| crystal | theory | rigidity modulus μ of the isotropic aggregate [GPa] | tensile modulus (isotropic) [GPa] | effective isotropic Poisson ratio | stiffness matrix element C11 [GPa] | stiffness matrix element C12 [GPa] | stiffness matrix element C13 [GPa] | experimental value |
|---|---|---|---|---|---|---|---|---|
| bcc Nb | DFT-LDA | 23.2 | 66.9 | 0.442 | 276 | 150 | 150 | shear modulus 37.5 GPa (bcc), Young's modulus 100 GPa (bcc), Poisson's ratio 0.39 (298 K), C11 245.6 GPa (single crystal, 300 K), C12 134.5 GPa (bcc) |
| CaCu5-type LaNi5 | r²SCAN+D3 | 65.8 | 173 | 0.312 | 226 | 118 | 99.9 | shear modulus 59.2 GPa (ultrasound), Young's modulus 162.8 GPa (0 K, resonant ultrasound), Poisson's ratio 0.31 (ultrasound), C11 190 GPa (hexagonal), C12 96.9 GPa (hexagonal), C13 84.8 GPa (hexagonal) |